DFT results

According to r²SCAN, YBiTe in P4/nmm, tetragonal has an atomic volume of 30 Å³/atom.
According to PBEsol, Reuss's bound at 300 K, CaLaRu4Si4 in P4/mmm has a PBEsol-calculated K$_{Reuss}$ at 300 K of 123.3 GPa.
At the r2SCAN+rVV10 level, K$_{16}$ZrPb$_{12}$O$_4$ in P$\bar{4}$3n, cubic shows a calculated density of 4.93 g/cm3, an energy relative to competing phases of 81 meV per atom and an atomization energy per atom of 2.89 eV atom⁻¹.
At the r2SCAN+rVV10 level, TlScS$_2$ in P6$_3$/mmc, hexagonal shows a min. optical phonon freq. (Γ point) of 35 cm-1 and an ω$_{max}$(Γ) without LO-TO splitting of 373 cm-1.
According to r²SCAN, baddeleyite-type lutetium oxyfluoride has a modulus of rigidity (G) of 62 GPa and an elastic modulus (E) of 163 GPa.
At the DD-r2SCANH with spin-orbit coupling level, MoO$_3$·H$_2$O in Cm, monoclinic shows a DD-r2SCANH minimum direct gap minus fundamental gap of 1.21 eV.
Experiment gives ThO2 (Fm-3m) a volume of 14.63 Å³/atom (diffraction). According to r²SCAN, thorium dioxide (ThO$_2$) in Pnma, orthorhombic has an atomic volume of 14 Å³/atom.
According to r2SCAN+rVV10, Tl$_2$Se$_3$Cl$_2$ in P2, monoclinic has an energy relative to competing phases of 40 meV per atom.